Computed values

Within PBEsol, Sr₂ScSbO₆ [C2/m] is found to have a volume per atom of 13 Å³ per atom.

Within BLYP+U, Be3HgS3Se [P3m1] is found to have a volume per atom of 19 Å³ per atom.

SrZn₅ [P6/mmm] was studied in LDA, where its volume per atom equals 17 Å³ per atom. Experimentally, SrZn5 (Pnma) has a volume of 19.59 Å³/atom (diffraction).

Within MACE-MPA-0 (machine-learned potential), ScAgAl [P-6m2] is found to have a volume per atom of 19 Å³ per atom.

NiCu₂Zn [Fm3̄m] was studied in WC, where its volume per atom equals 12 Å³ per atom. Measurements on NiCu2Zn (P4/mmm) find a volume of 12.01 Å³/atom (diffraction).

Within r²SCAN+D3(BJ), InSb3STe5 [Cm] is found to have a volume per atom of 31 Å³ per atom.

Within PBEsol, TiGeO4 [I-4m2] is found to have a volume per atom of 11 Å³ per atom.

ordered Ag₂Sn₀.₂₅Ge₀.₇₅ [P1] was studied in SevenNet-l3i5 (machine-learned potential), where its volume per atom equals 19 Å³ per atom.